We ran DFT (r2SCAN) on LaNO$_3$SiSr (Pnma, #62) and found that its computed min. direct gap is 3.50 eV. We ran hybrid DFT (HSE06) on Al$_4$As$_6$Cl$_2$Mg$_3$S$_8$ (P$\bar{3}$m1, #164) and found that its computed min. direct gap is 2.41 eV. When AsCa$_4$LaSe$_4$ (I4/m, #87) is calculated with hybrid DFT (HSE06), the computed min. direct gap is 1.47 eV and the computed E$_g$ (with SOC) is 1.45 eV. We ran r2SCAN+rVV10 on Cs8(SH)3(SeH)3S·H2O (Pm) (no spin) and found that its computed min. direct gap is 2.86 eV. We ran hybrid DFT (HSE06) on lithium tantalate (LiTaO$_3$) (Pnma, #62) and found that its computed min. direct gap is 4.16 eV, its computed E$_g$ (with SOC) is 4.16 eV, its density is 7.57 g/cc and its energy relative to the most stable decomposition products is 110 meV per atom. In the lab, LiTaO3 (R3c) shows a smallest direct gap of 4.9 eV (298 K), a band gap of 4.53 eV (powder, diffuse reflectance) and a density of 7450 kg/m³, or 7.45 g/cm³ (single crystal, trigonal 3m). When As$_2$MnO$_4$ (C2, #5) is calculated with r2SCAN+U, the computed min. direct gap is 3.88 eV and the computed E$_g$ (with SOC) is 3.87 eV. When magnesium aluminate (MgAl$_2$O$_4$) (P3m1, #156) is calculated with hybrid DFT (HSE06), the computed min. direct gap is 6.01 eV. We ran hybrid DFT (HSE06) on Cs2AgAlF6 (Fm-3m) and found that its computed min. direct gap is 5.72 eV.